Computed values

Within PBEsol+SOC, GdIn in Pm-3m (on the lattice of CaIn) is found to have a theoretical band gap of 0.00 eV. wurtzite InSb in P63mc was studied in PET-OMat-S (machine-learned potential), where its volume equals 36.5 Å³/atom. As measured, InSb (F-43m) has a volume of 33.98 Å³/atom (diffraction). AlB4N4P in No. 160 (+1.5% biaxial strain in the (0001) plane) was studied in MACE-MPA-0 (machine-learned potential), where its volume equals 8.1 Å³/atom. Within HSE06@PBE, ordered Ga0.25Al0.75As in No. 8 is found to have a theoretical Eg (direct) of 2.138 eV. As measured, Ga0.25Al0.75As (alloy, F-43m) has a smallest direct gap of 2.42 eV (300 K, Schottky barrier photoresponse).